Al₂AgCo (No. 123); DFT (PBEsol); average volume per atom 13.6 Å3/atom
SiAs2O7 (P63/m); DFT (PBE); average volume per atom 13.4 Å3/atom
ScZn₂CuS₄ (No. 121); DFT (PBE); average volume per atom 20.8 Å3/atom
Au₂O₃ (No. 43); SevenNet-0+D3(BJ) (machine-learned potential); average volume per atom 13.5 Å3/atom; vs experiment: volume 12.95 Å³/atom (diffraction)
SnSi₇C₈ (No. 216); DFT (LDA); average volume per atom 10.8 Å3/atom
AlInSTe (No. 5); revTPSS; average volume per atom 27.2 Å3/atom
wurtzite SiGe (No. 186); DFT (PBE); average volume per atom 21.9 Å3/atom
Sn₂SiGeO₈ (No. 65); DFT (PBEsol); average volume per atom 10.3 Å3/atom
Ge₂N₂O (No. 36); DFT (PBEsol); average volume per atom 13.8 Å3/atom; vs experiment: volume 13.68 Å³/atom (diffraction)
PbCs₂GeIBr₅ (No. 107); PET-OMat-S (machine-learned potential); average volume per atom 41.0 Å3/atom
NiMg₃O₄ (No. 221); DFT (PBEsol) (remark: not the ground state); average volume per atom 9.1 Å3/atom
Ti₂NiCoO₆ (No. 146); rigid-ion Morse (force field) (remark: not the ground state); average volume per atom 10.5 Å3/atom
Al₂YN₃ (No. 47); PET-OMat-S (machine-learned potential); average volume per atom 10.9 Å3/atom
Ir₉Ce₂La (No. 160); PET-OMat-S (machine-learned potential); average volume per atom 18.3 Å3/atom
NbZrHf₄C₂N₄ (No. 38); DFT (PBEsol); average volume per atom 11.6 Å3/atom
GaIn₃Se₄ (No. 6); PBE+D3(BJ); average volume per atom 28.0 Å3/atom
In₂SeS (No. 156); PBE+D3(BJ); average volume per atom 27.7 Å3/atom
CdZn₃S₄ (No. 215); DFT (PBEsol); average volume per atom 20.5 Å3/atom
rhombohedral MoS₂; rev-vdW-DF2; average volume per atom 17.8 Å3/atom; vs experiment: volume 17.68 Å³/atom (diffraction)
Zn₁₂V₂TiHf (No. 139); DFT (r2SCAN); average volume per atom 14.4 Å3/atom
RbKZn2F6 (Fm-3m); r2SCAN+D3(BJ); average volume per atom 13.4 Å3/atom
SrCaCd2 (Fm-3m); DFT (r2SCAN); average volume per atom 30.4 Å3/atom
SnSi (No. 36); DFT (LDA); average volume per atom 25.9 Å3/atom
Sn₂ZrHfS₈ (No. 6); PET-OMAD-S+D3(BJ) (machine-learned potential); average volume per atom 20.8 Å3/atom